Hf₂Al₃YN₄ (Cm) by HSE06+D3(BJ) -> volume per atom 12.4 Å³/atom
Sn₂Ge₃C (P3m1) by HISS -> calculated band-gap energy 0.00 eV
Al₂Cr₃Ti (P4/mmm) by r2SCAN (remark: doubtful) -> bulk elastic modulus 123 GPa
Pb₅SnSiC (I4̄) by PET-OMat-S (machine-learned potential) -> volume per atom 32.4 Å³/atom
AlGa₃Sb₄ (Amm2), +1.2% uniaxial strain along [001] by HSE06 -> calculated smallest direct gap 0.825 eV, E_strain 0.846 meV per atom, longitudinal stress in uniaxial tension (+) or compression (−) 0.784 GPa
InTl₂YCl₆ (R3) by AM05 -> volume per atom 34.0 Å³/atom
Fr2MoOCl5 (I4mm) by PBEsol+SOC -> largest atomic spin magnetic moment 0.804 μ_B, highest atom-resolved orbital moment m_L in absolute value 0.035 μ_B
Mg₅SSe₄ (Immm), at 2 GPa by r2SCAN-L -> volume per atom 19.1 Å³/atom
CoSn2 (I4/mcm), +3% uniaxial strain along [110], other dimensions held by r2SCAN (remark: without LO-TO splitting) -> maximum zone-center phonon frequency (no LO-TO splitting) 214 1/cm
Al₃In₄As₂P₅ (R3m) by HSE06 (remark: doubtful) -> effective mass of electrons 0.12 m0
Ba2GaNbO6 (Fm-3m) by mBJ -> calculated smallest direct gap 4.150 eV
MoNb₃W₄ (Cm), +0.75% biaxial strain in the (001) plane by r2SCAN (remark: without LO-TO splitting) -> maximum zone-center phonon frequency (no LO-TO splitting) 276 1/cm
ZnIr₂Zr (P4/mmm), +0.75% biaxial strain in the (110) plane by HSE06 -> lowest ω_opt(Γ) (< 0 if imaginary) 131.6 1/cm
AuSbSe₂ (R3̄m), on the lattice of InSbSe2 by GAM -> density of states within about 0.2 eV of the Fermi energy 0.294 states/eV per atom, average Fermi velocity 3.673 10⁵ m/s
hexagonal delafossite CuScO₂, -1% uniaxial strain along [1-100] by LDA -> E_strain 0.726 meV per atom, longitudinal stress in uniaxial tension (+) or compression (−) -1.902 GPa
InSc₂Mg (Cmcm) by r2SCAN -> density of states within about 0.2 eV of the Fermi energy 0.711 states/eV per atom
Mn₅Mg₂STe₆ (R3m), on the lattice of Mg2Zn5STe6 by PBEsol -> density of states within about 0.4 eV of the Fermi energy 0.500 states/eV per atom, spin polarisation near the Fermi level -59.31 %, largest atomic spin magnetic moment 4.321 μ_B
In4Se3S3 (Cm) by PET-MAD-S 1.6+D3(BJ) (machine-learned potential) -> enthalpy of formation -0.75 eV/atom
ZnHg₂MgO₄ (Cm) by MACE-MPA-0 (machine-learned potential) -> volume per atom 15.1 Å³/atom
chalcopyrite AlAgSe₂ (I4̄2d), at 2 GPa by HSE06 -> calculated band-gap energy 2.41 eV; vs lab value: AlAgSe2 (chalcopyrite, I-42d) at ambient pressure: band gap 2.55 eV
chalcopyrite LiInSe2 (I-42d) by PBEsol (remark: without LO-TO splitting) -> maximum zone-center phonon frequency (no LO-TO splitting) 351 1/cm
MoPtNi2 (Pmm2) by r2SCAN+rVV10 -> volume per atom 12.8 Å³/atom
Al₂GaInN₄ (R3̄m), -3% uniaxial strain along [0001], other dimensions held by TASK -> calculated band-gap energy 3.80 eV
AlSe (R3m) by TPSSh -> calculated band-gap energy 1.82 eV
HfAl₂PbSe₆ (R3̄) by r2SCAN -> ⟨ε_∞⟩ 8.045, long-wavelength refractive index n_∞ averaged over polarisation directions 2.836
tetragonal TiPbO₃, +1% uniaxial strain along [100] by PBEsol -> calculated smallest direct gap 2.214 eV
ZrAg₂MgSe₄ (I4̄2m) by PBEsol -> volume per atom 26.5 Å³/atom
AlCuIrTa (F4̄3m) by mBEEF -> enthalpy of formation -0.57 eV/atom
TaHfB₄ (P6/mmm) by TPSS -> calculated band-gap energy 0.00 eV
Ga₂AgLiS₄ (I4̄) by PET-MAD-S 1.6 (machine-learned potential) -> lowest ω_opt(Γ) (< 0 if imaginary) 60.57 1/cm
GaInAlBSb₂As₂ (Pm) by HSE06 -> volume per atom 24.3 Å³/atom
β-HgS, +1% biaxial strain in the (001) plane by WC -> volume per atom 25.2 Å³/atom; vs lab value: unstrained HgS (F-43m): volume 25.05 Å³/atom (diffraction)